First-principles data

When TcMn4Os3 in P-6m2 is calculated with r2SCAN meta-GGA, the largest atomic moment is 3.35 μB, the magnetisation is 0.00 T, the size of the spin polarisation at Fermi level is 0.00 % and the lead of parallel spins over the best other order is -249 meV per magnetic atom.

We ran r²SCAN+U on KCo(CO3)2 in R-3, no. 148 and found that its energy to give off O2 is 0.24 eV per molecule and its mass that the first step gives off as O2 is 3.7 %.

We ran r2SCAN meta-GGA on AlSi2C2N in P63mc, no. 186 (element: Si) and found that its mean screening shift of Si 2p3/2 is 0.94 eV.

We ran r²SCAN+U on SrCeMnCrO6 in P21 and found that its density is 6.15 g/cm³ and its energy above competing phases is 52 meV/atom.

When Th3Se2S in Immm, no. 71 is calculated with r2SCAN meta-GGA, the volume is 25.3 Å³/atom.

When silver(I) bromide in P63/mmc, no. 194 is calculated with r²SCAN+rVV10, the bulk modulus is 51 GPa. Experimentally, AgBr (Fm-3m) has a bulk modulus of 43.81 GPa (195 K).

We ran HSE06 hybrid DFT on SrSnTa2O7 (strontium tin tantalum oxide) in Ima2, no. 46 and found that its volume is 13.6 Å³/atom.

When ZrSn2O4 (zirconium tin oxide) in C2/m, no. 12 is calculated with r²SCAN+rVV10, the density is 5.78 g/cm³, the energy above competing phases is 297 meV/atom and the cohesive energy is 5.64 eV/atom.

We ran r²SCAN+U on Ni2InGaO5 (nickel indium gallium oxide) in P-1, no. 2 and found that its density is 6.54 g/cm³ and its energy above competing phases is 80 meV/atom.

When 413 MAX phase AlTi4N3 is calculated with r2SCAN meta-GGA, the volume is 11.2 Å³/atom. Measurements on AlTi4N3 (P63/mmc) find a volume of 11.33 Å³/atom (diffraction).

When Sc4Ni2In3Si (scandium nickel indium silicide) in Pmm2, no. 25 is calculated with r2SCAN meta-GGA, the energy of formation is -0.58 eV/atom.

When 1T-chromium disulfide (double counting: fixed, bands: r2scan, kelvin: 600) is calculated with r²SCAN+DMFT at 600 K with a fixed double counting, paramagnetic, the paramagnet's gap by DMFT is 0.0 eV, the paramagnet's largest lasting local moment along one axis by DMFT is 2.29 μB and the largest instantaneous local moment along one axis by DMFT is 2.79 μB.

When the (031) surface of TaMn2Fe6 in Imm2 is calculated with r2SCAN meta-GGA, the surface energy is 2.40 J/m2.

When BaNiAlSi2 in P-3m1 is calculated with r2SCAN meta-GGA, the density is 4.62 g/cm³, the energy above competing phases is 27 meV/atom, the cohesive energy is 4.45 eV/atom and the states at Fermi level is 0.34 per eV per atom.

We ran r2SCAN meta-GGA on CuPdTe3 in P-3m1 and found that its volume is 25.4 Å³/atom.

When Lu3NiFe2O9 (lutetium nickel iron oxide) in Cc, no. 9 is calculated with r²SCAN+U, the density is 7.80 g/cm³, the energy above competing phases is 31 meV/atom and the states at Fermi level is 0.04 per eV per atom.